DFT results

Q: What does r2SCAN give for tetragonal Bi2 Lu1 Y1 [P4/mmm] (remark: without LO-TO splitting)?
A: The highest-frequency Γ mode without LO–TO splitting is 152 cm-1.

Q: What does v2-sregTM give for rhombohedral Cr1 O3 W1 [R$\bar{3}$c]?
A: The magnetization M is 0.86 μB/atom.

Q: What does DD-r2SCANH give for K2PdF3Cl [Amm2]?
A: The calculated smallest direct gap is 6.028 eV and the median optical transition energy is 15.98 eV.

Q: What does r2SCAN give for monoclinic Mg1 Sb4 Sr4 Zn1 [Cm] (-1.5% biaxial strain in the (001) plane)?
A: The harmonic mean of the directional hole effective masses is 0.312 m_0, the total energy per atom referenced to zero strain is 3.358 meV atom⁻¹ and the average in-plane stress (σ$_{xx}$ + σ$_{yy}$)/2 (tensile > 0) is -1.064 GPa.

In the lab, unstrained VPt3 (I4/mmm) shows a saturation moment per atom of 0.025 μB (4.2 K, high-field magnetization to 150 kOe).
Q: What does r2SCAN give for D022 VPt$_3$ [I4/mmm] (+0.75% biaxial strain in the (100) plane)?
A: The magnetization M is 0.27 μB/atom.

Task: estimate the r2SCAN result for trigonal C3 Ge3 Hf1 Ta5 [P3m1].
Answer: electronic DOS in a window of about ±0.4 eV centered on the Fermi energy 0.520 states/eV per atom

Task: estimate the PET-OMat-S (machine-learned potential) result for hexagonal Co1 Pb8 [P$\bar{6}$2m].
Answer: min. optical phonon freq. at Γ (imag. as negative) 17.95 cm-1

Task: estimate the rev-vdW-DF2 result for monoclinic Ba3 Ge3 Pb2 Sb1 Sr3 [C2].
Answer: cell volume per atom 35.9 Å^3/atom

Task: estimate the LDA result for tetragonal P1 Pd2 Sn1 Sr1 [I4mm] (remark: doubtful: it includes the strain energy of another functional's geometry).
Answer: formation energy from the elements -0.79 eV atom⁻¹

Task: estimate the PET-OMAD-S (machine-learned potential) result for Zr2N2Te [P63/mmc].
Answer: min. optical phonon freq. at Γ (imag. as negative) 68.63 cm-1

Task: estimate the optB88-vdW result for tetragonal Al3 Bi1 Te2 [I4/mmm].
Answer: electronic DOS in a window of about ±0.2 eV centered on the Fermi energy 0.352 states/eV per atom

Q: What does r2SCAN give for an atomically thin sheet of Cd1 O6 Sn5 (+1.6% biaxial strain in its plane)?
A: The total energy per atom referenced to zero strain is 2.993 meV atom⁻¹ and the avg. in-plane σ$_{2D}$ (tension > 0) is 0.952 N/m.